{"compound": "B2 LaTl", "method": "DFT-LDA", "elastic constant C44 [GPa]": 30.12, "νH": 0.385}
{"compound": "γ-TiCu", "experiment": "Cu0.5Ti0.5 (alloy, amorphous): Debye temperature 326 K (calorimetric, melt-spun ribbon, from low-temperature T^3 term, pulse calorimetry); TiCu (amorphous): Poisson's ratio 0.36 (293 K)", "method": "PET-OMAD-S (machine-learned potential)", "elastic constant C44 [GPa]": 93.96, "νH": 0.298, "longitudinal wave velocity of the polycrystalline aggregate [km s⁻¹]": 5.677, "polycrystalline shear wave velocity [km s⁻¹]": 3.045, "Debye temperature (elastic) [K]": 421.9}
{"compound": "rock-salt LaTe", "space_group": "Fm-3m", "method": "DFT (PBEsol)", "elastic constant C44 [GPa]": 7.93, "νH": 0.333}
{"compound": "CsCl-type HfRu", "method": "DFT (PBE)", "elastic constant C44 [GPa]": 76.82, "νH": 0.287, "longitudinal wave velocity of the polycrystalline aggregate [km s⁻¹]": 4.855, "polycrystalline shear wave velocity [km s⁻¹]": 2.654, "Debye temperature (elastic) [K]": 342.8}
{"compound": "RhNiAl2", "space_group": "P4/mmm", "method": "MACE-MPA-0 (machine-learned potential)", "elastic constant C44 [GPa]": 107.9, "νH": 0.295, "longitudinal wave velocity of the polycrystalline aggregate [km s⁻¹]": 6.525, "polycrystalline shear wave velocity [km s⁻¹]": 3.521, "Debye temperature (elastic) [K]": 500.2}
{"compound": "fluorite-type LaH2", "space_group": "Fm-3m", "experiment": "LaH2 (Fm-3m): plasma energy 3.88 eV (film, ellipsometry)", "method": "DFT (PBEsol)", "elastic constant C44 [GPa]": 47.45, "direction-averaged Drude plasma frequency [eV]": 3.932, "mean ρ0 × λ over crystal directions [10⁻¹⁶ Ω m²]": 16.83, "νH": 0.289, "longitudinal wave velocity of the polycrystalline aggregate [km s⁻¹]": 4.542, "polycrystalline shear wave velocity [km s⁻¹]": 2.476}
{"compound": "Ta2RuAg", "space_group": "I4/mmm", "method": "PET-OMAD-S (machine-learned potential)", "elastic constant C44 [GPa]": 101.5, "νH": 0.406}
{"compound": "cubic Rb", "space_group": "Im-3m, No. 229", "system": "at 6 gigapascals", "experiment": "Rb (bcc, Im-3m) at ambient pressure: Poisson's ratio 0.29; Rb (cubic, Im-3m) at ambient pressure: C44 1.71 GPa (single crystal, 170 K)", "method": "DFT-LDA", "elastic constant C44 [GPa]": 7.16, "νH": 0.422}
{"compound": "tetragonal In2AlSbAs2", "space_group": "I-4m2, No. 119", "method": "PET-OMAD-S (machine-learned potential)", "elastic constant C44 [GPa]": 30.79, "νH": 0.304, "hardness (Vickers, empirical estimate) [GPa]": 3.498, "longitudinal wave velocity of the polycrystalline aggregate [km s⁻¹]": 3.988, "polycrystalline shear wave velocity [km s⁻¹]": 2.116, "Debye temperature (elastic) [K]": 231.2}
{"compound": "L12 TiIr3", "space_group": "Pm-3m", "method": "vdW-DF2", "elastic constant C44 [GPa]": 174.2, "νH": 0.267, "longitudinal wave velocity of the polycrystalline aggregate [km s⁻¹]": 4.917, "polycrystalline shear wave velocity [km s⁻¹]": 2.772, "Debye temperature (elastic) [K]": 366.9}
{"compound": "trigonal TaTiC", "space_group": "P3m1, No. 156", "method": "PET-OMAD-S (machine-learned potential)", "remark": "doubtful: the cell is unstable against strain in DFT", "elastic constant C44 [GPa]": 68.16, "νH": 0.276, "longitudinal wave velocity of the polycrystalline aggregate [km s⁻¹]": 5.507, "polycrystalline shear wave velocity [km s⁻¹]": 3.063, "Debye temperature (elastic) [K]": 429.9}
{"compound": "rhombohedral AlBNAs", "space_group": "R3m, No. 160", "method": "PET-OMAD-S (machine-learned potential)", "elastic constant C44 [GPa]": 63.76, "νH": 0.250, "longitudinal wave velocity of the polycrystalline aggregate [km s⁻¹]": 7.882, "polycrystalline shear wave velocity [km s⁻¹]": 4.550, "Debye temperature (elastic) [K]": 650.5}
{"compound": "tetragonal MgZn2SSe2", "space_group": "I-4m2, No. 119", "method": "PET-OMAD-S (machine-learned potential)", "elastic constant C44 [GPa]": 27.42, "νH": 0.334, "longitudinal wave velocity of the polycrystalline aggregate [km s⁻¹]": 4.588, "polycrystalline shear wave velocity [km s⁻¹]": 2.292, "Debye temperature (elastic) [K]": 271.5}
{"compound": "hexagonal CdTe", "experiment": "CdTe (phase not stated): Debye temperature 158 K (low-temperature limit); CdTe (zincblende, F-43m): Poisson's ratio 0.41, longitudinal speed of sound 3.4 km/s (300 K), transverse speed of sound 1.7 km/s (300 K)", "method": "bond-order (force field)", "elastic constant C44 [GPa]": 14.07, "νH": 0.313, "longitudinal wave velocity of the polycrystalline aggregate [km s⁻¹]": 3.152, "polycrystalline shear wave velocity [km s⁻¹]": 1.643, "Debye temperature (elastic) [K]": 168.8}
{"compound": "zinc-blende GaP", "space_group": "F-43m", "experiment": "C44 70.5 GPa (single crystal, 298 K), Poisson's ratio 0.305 (298 K), Knoop hardness 964 kgf/mm² (zincblende), longitudinal speed of sound 6.3 km/s, transverse speed of sound 3.75 km/s, Debye temperature 446 K (sphalerite)", "method": "DFT (PBEsol)", "elastic constant C44 [GPa]": 66.67, "νH": 0.242, "hardness (Vickers, empirical estimate) [GPa]": 7.958, "longitudinal wave velocity of the polycrystalline aggregate [km s⁻¹]": 6.104, "polycrystalline shear wave velocity [km s⁻¹]": 3.561, "Debye temperature (elastic) [K]": 432.4}
{"compound": "rhombohedral ScGaPAs", "space_group": "R3m, No. 160", "system": "at the lattice parameters of InGaPAs", "method": "PET-OMAD-S (machine-learned potential)", "elastic constant C44 [GPa]": 4.39, "νH": 0.421}
{"compound": "trigonal PbAs2O6", "space_group": "P-31m, No. 162", "method": "DFT (PBEsol)", "elastic constant C44 [GPa]": 46.01, "νH": 0.296, "longitudinal wave velocity of the polycrystalline aggregate [km s⁻¹]": 5.567, "polycrystalline shear wave velocity [km s⁻¹]": 2.994, "Debye temperature (elastic) [K]": 425.7}
{"compound": "tetragonal TiNbCN", "space_group": "I41md, No. 109", "experiment": "TiNbCN (alloy, Fm-3m): Poisson's ratio 0.22 (sound velocity)", "method": "PET-OMat-S (machine-learned potential)", "elastic constant C44 [GPa]": 142.7, "νH": 0.246, "longitudinal wave velocity of the polycrystalline aggregate [km s⁻¹]": 8.665, "polycrystalline shear wave velocity [km s⁻¹]": 5.028, "Debye temperature (elastic) [K]": 755.4}
{"compound": "face-centered cubic Pd", "experiment": "C44 71.7 GPa (fcc, 298 K), plasma energy 5.46 eV (Drude fit by eye to infrared optical constants), Poisson's ratio 0.3893 (cubic, 298 K), longitudinal speed of sound 4.599 km/s (298 K, quasi-isotropic), transverse speed of sound 1932 m/s (polycrystal, 293 K)", "method": "DFT (PBEsol)", "elastic constant C44 [GPa]": 75.84, "direction-averaged Drude plasma frequency [eV]": 7.460, "mean ρ0 × λ over crystal directions [10⁻¹⁶ Ω m²]": 4.076, "νH": 0.380, "longitudinal wave velocity of the polycrystalline aggregate [km s⁻¹]": 4.758, "polycrystalline shear wave velocity [km s⁻¹]": 2.094}
{"compound": "cubic AgCuSn", "space_group": "F-43m, No. 216", "method": "DFT (PBEsol)", "elastic constant C44 [GPa]": 24.77, "direction-averaged Drude plasma frequency [eV]": 8.316, "mean ρ0 × λ over crystal directions [10⁻¹⁶ Ω m²]": 8.457, "νH": 0.384, "longitudinal wave velocity of the polycrystalline aggregate [km s⁻¹]": 3.809, "polycrystalline shear wave velocity [km s⁻¹]": 1.655}
{"compound": "rock-salt LaS", "space_group": "Fm-3m, No. 225", "experiment": "Debye temperature 276 K (NaCl type, calorimetric, from specific heat at helium temperatures)", "method": "DFT (PBE)", "elastic constant C44 [GPa]": 23.29, "νH": 0.287, "longitudinal wave velocity of the polycrystalline aggregate [km s⁻¹]": 4.965, "polycrystalline shear wave velocity [km s⁻¹]": 2.713, "Debye temperature (elastic) [K]": 305.0}
{"compound": "α-Ti", "experiment": "C44 46.7 GPa (single crystal, 300 K), Poisson's ratio 0.34 (>99% purity), longitudinal speed of sound 6130 m/s (293 K), transverse speed of sound 3125 m/s, or 3.125 km/s (298 K), Debye temperature 420 K (compiled low-temperature limit)", "method": "PET-OMAD-S (machine-learned potential)", "elastic constant C44 [GPa]": 41.94, "νH": 0.309, "longitudinal wave velocity of the polycrystalline aggregate [km s⁻¹]": 6.020, "polycrystalline shear wave velocity [km s⁻¹]": 3.167, "Debye temperature (elastic) [K]": 412.4}
{"compound": "tetragonal ordered Ga0.25Al0.75As", "space_group": "P-4m2, No. 115", "method": "PET-OMAD-S (machine-learned potential)", "elastic constant C44 [GPa]": 48.02, "νH": 0.268, "hardness (Vickers, empirical estimate) [GPa]": 5.517, "longitudinal wave velocity of the polycrystalline aggregate [km s⁻¹]": 5.307, "polycrystalline shear wave velocity [km s⁻¹]": 2.990, "Debye temperature (elastic) [K]": 348.9}
{"compound": "NaCl-type RbBr", "experiment": "C44 3.84 GPa (NaCl type, single crystal, 298 K, adiabatic), Poisson's ratio 0.267 (298.15 K), longitudinal speed of sound 2.58 km/s (B1, polycrystal), transverse speed of sound 1.37 km/s (B1, polycrystal), Debye temperature 135 K (NaCl structure, 298 K, from Debye-Waller factors, X-ray/neutron diffraction or Mossbauer)", "method": "DFT (PBE)", "elastic constant C44 [GPa]": 4.19, "νH": 0.274, "longitudinal wave velocity of the polycrystalline aggregate [km s⁻¹]": 2.530, "polycrystalline shear wave velocity [km s⁻¹]": 1.413, "Debye temperature (elastic) [K]": 133.5}